When ordered Sc0.5Al0.5N [P3m1, trigonal] is calculated with PBE (remark: without LO-TO splitting), the top zone-centre optical mode is 656 1/cm. When CaCrO4 [I41/amd] (-0.75% biaxial strain in the (001) plane) is calculated with PBE (remark: without LO-TO splitting), the top zone-centre optical mode is 916 1/cm. We ran r2SCAN on NiAs-type MoN ((0001) plane strained biaxially by +2.25%) and found that its atomic volume is 10.3 A^3/atom. Experimentally, unstrained MoN (P63mc) has a volume of 10.01 Å³/atom (diffraction). We ran HSE06@PBE on Al2PSb [R3m] (-3% uniaxial strain along [0001]) and found that its theoretical band-gap energy is 1.01 eV. When InAlPAs [Pmm2, orthorhombic] ((001) plane strained biaxially by +0.75%) is calculated with PW91, the atomic volume is 24.9 A^3/atom. We ran PET-MAD-S 1.6 (machine-learned potential) on Pb3ZrHf2O9 [P4/mmm] (at 5 GPa) and found that its atomic volume is 13.8 A^3/atom. When Ni3Cu3Sn2 [Pm] (+1.5% uniaxial strain along [001]) is calculated with PBEsol, the atomic volume is 13.1 A^3/atom. We ran PBEsol on ordered LiCl0.8Br0.2 [I4/mmm, tetragonal] (under an applied pressure of 12 GPa) and found that its mh* (harmonic average over directions) is 0.747 m_e.